DFT results

## CsAgZrSe3 (space group Cmcm)
DFT (PBE) results
calculated least direct gap: 0.42 eV

## cubic zirconium nitride chloride (space group No. 198)
HSE06 hybrid DFT results
calculated least direct gap: 4.08 eV
experimental value: ZrNCl (R-3m): smallest direct gap 3.4 eV (at an unstated temperature, by optical absorption)

## CsPbBiBr6 (space group Pc)
r2SCAN+rVV10 results
calculated least direct gap: 3.31 eV

## K2LiScP2 (space group Pccm)
HSEsol results
calculated least direct gap: 1.96 eV
density: 2.14 g/cm³
energy above competing phases: 9 meV/atom

## monoclinic CoCrF₆ (space group No. 14)
r2SCAN+U results
calculated least direct gap: 1.13 eV

## CuSbS2 (space group Pnma)
HSEsol results
calculated least direct gap: 1.71 eV
density: 5.14 g/cm³
energy above competing phases: -34 meV/atom
experimental value: smallest direct gap 1.45 eV (powder, diffuse reflectance), density 4.98 g/cm³ (orthorhombic)

## orthorhombic Na₂UF₆ (space group No. 71)
HSE06 hybrid DFT results
calculated least direct gap: 3.63 eV

## tetragonal KIn₃S₄ (space group No. 97)
HSE06 hybrid DFT results
calculated least direct gap: 2.66 eV

## Fr4TlIBr4 (space group Cmcm)
HSE06 hybrid DFT results
calculated least direct gap: 3.78 eV

## (ClO2)SbF6 (space group P2/c)
r2SCAN+rVV10 results
calculated least direct gap: 2.71 eV

## orthorhombic NaScCl₃ (space group No. 70)
r2SCAN meta-GGA results
calculated least direct gap: 0.14 eV

## monoclinic ferrous oxide (space group No. 15)
HSE06 hybrid DFT results
calculated least direct gap: 2.29 eV
density: 5.86 g/cm³
experimental value: FeO (Fm-3m): density 6 g/cm³ (300 K)

## trigonal BiCuS₂ (space group No. 164)
HSE06 hybrid DFT results
calculated least direct gap: 0.99 eV
experimental value: BiCuS2 (Pnma): band gap 1.65 eV (approximate value)

## tetragonal RaMnO₂ (space group No. 92)
r2SCAN+U results
calculated least direct gap: 2.17 eV

## In7GeIrO8 (space group F-43m)
DFT (PBE) results
calculated least direct gap: 0.47 eV

## monoclinic FrFeF₃ (space group No. 15)
HSE06 hybrid DFT results
calculated least direct gap: 3.19 eV
density: 5.55 g/cm³

## triclinic Tl₂GeSe₃ (space group No. 2)
HSEsol results
calculated least direct gap: 1.78 eV
density: 6.88 g/cm³
energy above competing phases: -3 meV/atom
experimental value: band gap 1.7 eV (triclinic), density 6.81 g/cm³ (triclinic, X-ray density)

## CoHf2SbTe2 (space group R3m)
HSE06 hybrid DFT results
calculated least direct gap: 0.92 eV

## La2Lu4O9 (space group C2/m)
DFT (PBE) results
calculated least direct gap: 3.69 eV

## monoclinic AgHgOI (space group No. 14)
r2SCAN+rVV10 results
calculated least direct gap: 1.10 eV

## AlPO4 (space group P63mc)
HSE06 hybrid DFT results
calculated least direct gap: 7.13 eV

## tetragonal AcNbO₄ (space group No. 88)
HSE06 hybrid DFT results
calculated least direct gap: 6.16 eV
density: 6.97 g/cm³
energy above competing phases: -109 meV/atom

## trigonal Bi₂Th₅S₁₃ (space group No. 164)
HSE06 hybrid DFT results
calculated least direct gap: 1.54 eV

## tetragonal Cu₂GaBSe₄ (space group No. 82)
HSE06 hybrid DFT results
calculated least direct gap: 2.11 eV

## monoclinic CsTlTe₃ (space group No. 14)
HSE06 hybrid DFT results
calculated least direct gap: 1.28 eV

## CaMnF5 (space group C2/c)
DFT (PBE) results
calculated least direct gap: 1.43 eV

## RbGaBr3 (space group Fm-3m)
HSE06 hybrid DFT results
calculated least direct gap: 1.73 eV

## Pb2MgTeO6 (space group R3)
HSE06 hybrid DFT results
calculated least direct gap: 4.38 eV

## orthorhombic BaRuH₈ (space group No. 63)
r2SCAN meta-GGA results
calculated least direct gap: 3.18 eV

## orthorhombic Ag₂TiSe₃ (space group No. 36)
HSE06 hybrid DFT results
calculated least direct gap: 1.22 eV

## monoclinic NaBeSbF₆ (space group No. 4)
HSE06 hybrid DFT results
calculated least direct gap: 6.97 eV

## hexagonal NaSnP (space group No. 186)
rev-vdW-DF2 results
calculated least direct gap: 1.04 eV